| compound | space group | case | method | remark | result | expt. |
|---|---|---|---|---|---|---|
| Al2Li3 | R-3m, No. 166 | (0001) slab, 9.4 Å thick layer | GGA-PBE | - | work function Φ 4.2 eV | - |
| In2PBr | Pmn21 | - | PBE+D3(BJ) | doubtful: the k-points may have missed a band edge, or a crossing of bands | harmonic mean of the directional hole effective masses 0.568 m0 | - |
| PdNiLi4As4 | C2/m, No. 12 | - | GGA-PBEsol | - | ΔHf -0.5 eV atom⁻¹ | - |
| Pt2Cu3La | P6/mmm, No. 191 | - | PET-OMat-S (machine-learned potential) | - | Debye temperature ΘD from the average sound velocity 260.5 K | - |
| orthorhombic perovskite ZrBaS3 | - | - | HSE | - | theoretical largest spacing between adjacent energy levels near the Fermi level 1.765 eV; theoretical E_LUMO − E_HOMO 1.765 eV | band gap = 1.81 eV (distorted perovskite, ceramic, 300 K, photoluminescence) |
| ZnPbSSe | P3m1, No. 156 | (11-20) slab, 5.9 Å thick layer | LDA | doubtful: the cells may differ in a second way, such as a distortion that only some of them made, so their differences needn't come from the stated change | average nearest-neighbor distance ⟨dNN⟩ 2.376 Å; slab thickness d between the centres of the outermost atoms 5.079 Å; shortest interatomic distance 2.177 Å | - |
| AuGa | - | (001) film, about 10 Å thick, with Sn for the outermost Ga | revPBE | doubtful | DOS within ~0.2 eV of EF 0.351 states/eV per atom | - |
| SrCaF4 | R-3m, No. 166 | - | RPBE+D3 | - | theoretical Eg 7.4 eV | - |
| LiZn3 | P63/mmc | (0001) surface, 6.4 Å film | r²SCAN | - | work function Φ 4.3 eV | - |
| ZrSiS | P4/nmm | (100) surface, 5.3 Å film | r²SCAN | - | surface energy γ 1.9 J/m^2 | - |
| delafossite InCuO2 | - | (11-20) slab, 6.6 Å thick layer | revPBE | - | ionisation energy 4.4 eV | - |
| Ge2Si | C2/m, No. 12 | - | r²SCAN | - | unit cell dimension a 20.51 Å; cell length b 3.954 Å; unit-cell edge length c 6.836 Å; angle between the a and c axes of the conventional cell 109.4 degrees | - |
| InZrHf6N8 | Fm-3m, No. 225 | - | GGA-PBEsol | - | volume 12 A^3/atom | - |
| BeMgO2 | P3m1, No. 156 | (11-20) slab, 10.5 Å thick layer | LDA | - | ionisation energy 5.6 eV | - |
| NiCoHfSi2 | I-4m2, No. 119 | - | GGA-PBEsol | - | total magnetic moment per atom 0.1 μB/atom | - |
| LiCsS | P63/mmc, No. 194 | (11-20) slab, 4.3 Å thick layer | GGA-PBEsol | - | theoretical minimum vertical band gap 2.024 eV | - |
| Pb2SSe | R-3m, No. 166 | (11-20) slab, 4.3 Å thick layer | LDA | - | electron affinity (EA) 3.5 eV | - |
| WO2 | - | P substituting for O in a sheet, 4.17% P | GGA-PBE | doubtful | work function Φ 6.4 eV | - |
| TlSe | P63/mmc, No. 194 | - | GGA-PBE | - | DOS within ~0.2 eV of EF 0.543 states/eV per atom; average Fermi velocity 5.391 10⁵ m/s | - |
| C49 TiSi2 | Cmcm | (100) surface, 7.0 Å film | optB88-vdW | - | work function Φ 4.4 eV | TiSi2 (Fddd): work function = 3.95 eV |
| TiAlGa2O6 | R3 | - | GGA-PBEsol | - | volume 10 A^3/atom | - |
| Ge2BiSb3Te8 | Pm, No. 6 | 2D form, 2L | rev-vdW-DF2 | - | average nearest-neighbor distance ⟨dNN⟩ 2.980 Å; thickness between the outermost atoms 25.09 Å; average interlayer spacing 13.95 Å | - |
| orthorhombic tridymite (SiO2) | C2221, No. 20 | (110) slab, 13.2 Å thick layer | HSE06@PBE | - | theoretical Eg 3.5 eV | bulk SiO2 (hexagonal, P3121): band gap = 8.9 eV (direct) |
| Hg5S3Te2 | R3m, No. 160 | (11-20) slab, 8.8 Å thick layer | GGA-PBE | - | electron affinity (EA) 4.4 eV | - |